Simulation summary

When hexagonal W$_3$MoS$_8$ (No. 187) ((0001) in-plane biaxial strain of -3%) is calculated with PBE+D3(BJ), the lattice parameter a is 3.058 Å, the c-axis length is 24.48 Å, the calculated density is 7.574 g/cc, the ⟨d$_{NN}$⟩ is 2.387 Å, the min. Mo–1NN distance is 2.381 Å and the largest Mo–ligand distance in the first coordination shell is 2.381 Å. When Ga7AlP8 (P-4m2) is calculated with PBEsol+D3(BJ), the effective mass of electrons is 0.32 m0. We ran DFT-LDA on orthorhombic Sn$_6$S$_5$Se (No. 38) ((001) in-plane biaxial strain of -3%) and found that its average volume per atom is 22.1 Å³ per atom. We ran GGA-PBE on hexagonal TaReS$_4$ (No. 187) and found that its density of states within about 0.2 eV of the Fermi energy is 0.719 states/eV per atom. When orthorhombic HfZrSi$_2$O$_8$ (No. 25) (in the HfZrTi$_2$O$_8$ lattice) is calculated with GGA-PBEsol, the ⟨d$_{NN}$⟩ is 1.938 Å and the average nearest-neighbor distance at the 4-coordinate Si site is 1.900 Å. In the lab, Sc2O3 (Ia-3) shows a static permittivity of 14. We ran GGA-PBE on Sc2O3 (R-3c) and found that its low-frequency dielectric constant is 22.0. When RuNi (P4/mmm) is calculated with PET-OMat-S (machine-learned potential), the wavenumber of the lowest-lying optical phonon at the Brillouin zone centre (negative if imaginary) is 180.9 1/cm. When trigonal Hf$_3$NbFe$_8$ (No. 156) is calculated with SCAN, the density of states within about 0.4 eV of the Fermi energy is 0.664 states/eV per atom, the DOS spin polarization near E$_F$ is -7.31 % and the largest atomic spin magnetic moment is 2.397 μB. When Cd0.5Zn0.5S0.5Se0.5 (wurtzite, P63mc) is measured, the band gap is 2.43 eV (film, 300 K, optical transmission). When trigonal CdZnSSe (No. 156) (P = 6 GPa) is calculated with GW (G0W0@PBE), the calculated direct band gap is 1.728 eV. When orthorhombic Ag$_2$In (No. 38) is calculated with GGA-PBE, the calculated energy band gap is 0.00 eV. When orthorhombic Pt$_2$Si (No. 58) is calculated with r2SCAN meta-GGA, the density of states within about 0.4 eV of the Fermi energy is 0.381 states/eV per atom. When trigonal In$_2$GaAlN$_4$ (No. 156) (P3m1 ordered phase, 40% dissimilar pairs) is calculated with GFN1-xTB (tight binding), the average volume per atom is 14.9 Å³ per atom. In experiments on unstrained Ga2O3 (α, corundum, R-3c), the band gap is 5.1 eV. We ran LAK on corundum-type Ga$_2$O$_3$ (+2.4% biaxial strain in (0001), no Poisson relaxation) and found that its calculated energy band gap is 3.27 eV. When monoclinic Ta$_2$S$_5$ (No. 12) is calculated with r2SCAN meta-GGA (remark: doubtful: the gap is so narrow that the bands may be crossed or inverted), the calculated energy band gap is 0.08 eV. We ran GGA-PBE on orthorhombic HfTiGe$_2$Si$_2$ (No. 22) ((010) in-plane biaxial strain of +0.8%) and found that its average volume per atom is 16.4 Å³ per atom. We ran PET-OMat-S (machine-learned potential) on orthorhombic GeSi$_3$O$_8$ (No. 65) and found that its average volume per atom is 8.5 Å³ per atom. When TiReS2Se2 (Pm) (+2% biaxial strain in the (001) plane, other dimensions held) is calculated with DFT-LDA, the calculated energy band gap is 0.00 eV. We ran r²SCAN+D3(BJ) on wurtzite AlP (P63mc) (at 0.5 GPa) (remark: without LO-TO splitting) and found that its highest Γ-point phonon frequency is 448 1/cm. When InGa3PSb3 (R3m) is calculated with PET-OMAD-S (machine-learned potential), the wavenumber of the lowest-lying optical phonon at the Brillouin zone centre (negative if imaginary) is 45.59 1/cm. When tetragonal SrCaZr$_2$O$_6$ (No. 123) is calculated with GGA-PBE (remark: doubtful), the directionally averaged hole effective mass (harmonic mean) is 1.302 m0. We ran GGA-PBE on LaNi3In2 (P-62m) and found that its average volume per atom is 18.4 Å³ per atom. When hexagonal MgIn$_2$HfO$_6$ (No. 187) is calculated with MACE-MPA-0 (machine-learned potential), the average volume per atom is 13.1 Å³ per atom. Measurements on unstrained MoB2 (P6/mmm) find a volume of 8.36 Å³/atom (diffraction). We ran GGA-PBEsol on MoB2 (P63/mmc) (+0.75% uniaxial strain along [1-100]) and found that its average volume per atom is 9.0 Å³ per atom. When hexagonal HgZnSe$_2$ (No. 186) is calculated with GGA-PBE, the calculated density is 6.501 g/cc, the ⟨d$_{NN}$⟩ is 2.545 Å, the lattice parameter a is 4.233 Å, the c-axis length is 13.96 Å and the average nearest-neighbor distance at the 4-coordinate Se site is 2.605 Å. When tetragonal LuTaO$_4$ (No. 119) is calculated with GGA-PBE, the directionally averaged hole effective mass (harmonic mean) is 2.562 m0. We ran GGA-PBE on tetragonal La$_2$NiSiO$_6$ (No. 123) and found that its average volume per atom is 11.2 Å³ per atom. We ran PBE+U on NaNiAsO4 (R-3) and found that its largest atomic spin magnetic moment is 1.790 μB. Experimentally, Bi2S3 (Pnma) has an electron mass of 0.76 m_e (polycrystal, 3.4e+19 carriers per cm³, 295 K). When rhombohedral Bi$_2$S$_3$ (No. 166) (in the Bi$_2$Se$_3$ lattice) is calculated with PBE+D3(BJ), the effective mass of electrons is 0.22 m0. When HgMg3S4 (Cm) is calculated with HSE06@PBE, the calculated energy band gap is 2.65 eV. In experiments on Re (P63/mmc), the volume is 14.71 Å³/atom (diffraction). When hcp Re is calculated with GGA-PBE, the average volume per atom is 14.9 Å³ per atom. We ran GGA-PBE on CrGaO3 (R32) and found that its net magnetic moment μ is 0.00 μB/atom. In experiments on unstrained InN (P63mc), a = 3.533, c = 5.692 Å. In experiments on unstrained InN (wurtzite, P63mc), the density is 6.99 g/cm³. When InN ((0001) in-plane biaxial strain of +0.5%) is calculated with GGA-PBE, the lattice parameter a is 3.591 Å, the c-axis length is 5.755 Å, the calculated density is 6.657 g/cc, the ⟨d$_{NN}$⟩ is 2.184 Å, the min. N–1NN distance is 2.184 Å and the largest N–ligand distance in the first coordination shell is 2.190 Å.